At the PBE+D3 level, spinel cadmium indate (remark: doubtful) shows a V/N of 14 Å³/atom. Experiment gives it a volume of 13.75 Å³/atom (diffraction). According to MS2, tantalum in Im-3m, No. 229 has a V/N of 18 Å³/atom. When it is measured, the volume is 18.06 Å³/atom (diffraction). At the r²SCAN level, CsSnIBr2 in P4/mmm (+2% uniaxial strain along [110], other dimensions held) shows an average nearest-neighbor distance ⟨d_NN⟩ of 3.224 Å, a min. Sn–1NN distance of 2.952 Å and a longest Sn–neighbour distance in the first coordination sphere of 3.129 Å. According to GGA-PBE, AsCCr3 in Cmcm, No. 63 has an enthalpy of formation of -0.1 eV atom⁻¹. At the GGA-PBE level, OSeZn2 in P3m1, No. 156 shows an enthalpy of formation of -0.9 eV atom⁻¹. According to r²SCAN, SiGe in P3m1 has a VRH shear modulus G of 62.40 GPa, a Hill-averaged Young's modulus of 150.3 GPa, a C11 of 174.2 GPa, a C12 of 48.20 GPa and a C13 of 30.11 GPa. According to GGA-PBE, LaO6Sc2Y in R32, No. 155 has a lattice parameter a of 5.733 Å, a unit-cell parameter c of 13.88 Å, a density of 5.218 g/cc and an average nearest-neighbor distance ⟨d_NN⟩ of 2.136 Å. According to PET-MAD-S 1.6 (machine-learned potential), RbPb2PBr2 in P-6m2 has a V/N of 32 Å³/atom. According to PET-OMAD-S (machine-learned potential), AlBN3Sc in P3m1, No. 156 has a C11 of -56.00 GPa, a C12 of 471.9 GPa, a C13 of 106.8 GPa, a C33 of 473.1 GPa and a C44 of -660.5 GPa. At the PBE+D3(BJ) level, Mo2S3Te in Imm2 (-1.6% uniaxial strain along [100]) (remark: doubtful: the gap is so narrow that the bands may be inverted) shows an electron effective mass of 0.65 m₀. According to GGA-PBEsol, iron phosphate in Cmcm, No. 63 (remark: not the ground state) has a spin polarization near E_F of -12.01 % and a largest on-site spin moment of 3.901 Bohr magnetons. Measurements on FePO4 (Pnma) find an ordered moment of 4.15 μB (for Fe, at 2 K, by neutron diffraction, on a powder). According to GGA-PBE, SnSi in I212121 has a total-energy difference E − E(ordered Pmma) of -28.42 meV/atom. At the GGA-PBE level, GeNi3RuSi3 in Pm, No. 6 shows an average DOS within approximately ±0.2 eV of the Fermi level of 0.230 states/eV per atom. According to GGA-PBEsol, fcc lanthanum (remark: doubtful) has an average DOS within approximately ±0.2 eV of the Fermi level of 1.762 states/eV per atom. According to GGA-PBE, SrPbBi4O8 in Amm2 has an orientationally averaged effective hole mass (harmonic average) of 1.030 m₀. At the GGA-PBEsol level, Mn2S7Y2 in Fd-3m, No. 227 shows a density of 4.014 g/cc, an average nearest-neighbor distance ⟨d_NN⟩ of 2.390 Å, a lattice parameter a of 11.92 Å and a S-site bond distance averaged over the first neighbor shell of 2.384 Å.